K3Tb(PO4)2 (P21/m): calculated and measured properties

Volume: calculated: r²SCAN 13.87 Å³/atom | expt.: 14.01 Å³/atom (293 K, diffraction)